{"formula": "CsCu2I3", "sg": "Cmcm", "xc": "PBEsol", "unit cell dimension a [Å]": 10.06, "cell parameter along the b axis [Å]": 13.08, "lattice parameter c [Å]": 6.095, "crystal density [g/cm^3]": 5.304, "mean nearest-neighbour (NN) spacing [Å]": 2.816, "measured": "a = 10.548, b = 13.172, c = 6.097 Å (diffraction, on the paper's own axes), density = 5.01 g/cm³ (single crystal)"}
{"formula": "monoclinic SnSi3O8", "sg": "C2, monoclinic", "xc": "PBE", "E_form [eV atom⁻¹]": -2.43}
{"formula": "WNbTe4", "case": "sheet, +2% biaxial strain in its plane", "xc": "rSCAN", "DOS within ~0.2 eV of EF [states/eV per atom]": 0.490}
{"formula": "monoclinic In2Ga3Al3N8", "sg": "Pm, monoclinic", "case": "under biaxial strain of +1% in the (100) plane", "xc": "LDA", "hole conductivity effective mass (directional harmonic mean) [m0]": 0.529}
{"formula": "cubic Cs4SnS4", "sg": "P-43m, cubic", "xc": "PBE", "volume per atom [Å^3/atom]": 40.1}
{"formula": "trigonal Cd3SSeTe", "sg": "P3m1, trigonal", "case": "under biaxial strain of -1.5% in the (0001) plane", "xc": "LDA", "strain-induced change in total energy [meV/atom]": 3.675, "mean in-plane stress σ∥ (positive = tensile) [GPa]": -1.405}
{"formula": "trigonal AuNiSn2", "sg": "P-3m1, trigonal", "case": "same cell size and shape as PdNiSn2", "xc": "PBE", "DOS within ~0.2 eV of EF [states/eV per atom]": 0.404, "avg. Fermi velocity vF [10⁵ m/s]": 7.919}
{"formula": "normal spinel MgGa2O4", "xc": "PBE", "crystal density [g/cm^3]": 5.015, "mean nearest-neighbour (NN) spacing [Å]": 2.000, "unit cell dimension a [Å]": 8.450, "min. NN distance for Ga [Å]": 2.023, "measured": "density = 5.317 g/cm³ (spinel, single crystal, X-ray density), a = 8.295 Å (spinel)"}